CdCl2-type nickel iodide; HSE06+D3; ΔE_f: -0.60 eV per atom [experiment: formation enthalpy = -90 kJ/mol, or -0.311 eV/atom (trigonal, 298 K)]
β-selenium tetrachloride; optB86b-vdW; computed band-gap energy: 2.77 eV
MnP-type PtGe (space group Pnma); MS2; volume: 16.0 Å^3/atom [experiment: volume = 16.14 Å³/atom (diffraction)]
delafossite CuInO2 (space group R-3m); vdW-DF2; lattice parameter along the a axis: 3.427 Å; c: 17.783 Å [experiment: a = 3.292, c = 17.388 Å (delafossite)]